1. monoclinic C7H8Te (P2_1, no. 4): HSE12 calculated electronic band gap 3.94 eV
2. NpAsS (P4/nmm), +1% biaxial strain in the (001) plane: HISS largest atomic spin magnetic moment 3.559 μB
3. trigonal Eu2O2Se (P-3m1, no. 164), [11-20] axis strained uniaxially by +1.5%: DFT (PBEsol) lattice constant a 3.865 Å, unit-cell parameter c 6.915 Å, mass per unit volume 7.618 g/cm³, mean nearest-neighbor separation 2.442 Å, shortest center-to-vertex distance in the Se coordination polyhedron 3.006 Å, longest Se bond length in the first coordination shell 3.026 Å; vs expt.: unstrained Eu2O2Se (P-3m1): a = 3.902 Å (single crystal, 100 K, single-crystal X-ray diffraction)
4. cubic Mg6SnO8 (Fm-3m, no. 225): r2SCAN meta-GGA formation energy per atom -2.75 eV/atom
5. rhombohedral MnTeS2 (R-3m, no. 166): r2SCAN meta-GGA density of states N(E) averaged over approximately E_F ± 0.2 eV 0.543 states/eV per atom, Fermi velocity averaged over the Fermi surface 4.948 10⁵ m/s, DOS spin polarization near E_F 50.17 %, largest atomic spin magnetic moment 4.019 μB
6. Pb3ZrTi2O9 (Pm), +1.6% uniaxial strain along [001]: r2SCAN meta-GGA cell volume per atom 13.5 A^3/atom
7. triclinic Ti2TaMoC3 (P-1, no. 2), -0.5% (010) biaxial strain: HSE06 hybrid DFT cell volume per atom 11.5 A^3/atom
8. In3BN2P2 (P3m1), -2.4% biaxial strain in the (0001) plane: r2SCAN meta-GGA density of states N(E) averaged over approximately E_F ± 0.2 eV 0.100 states/eV per atom, energy relative to the unstrained structure 13.13 meV per atom, mean biaxial stress (tension positive) -5.080 GPa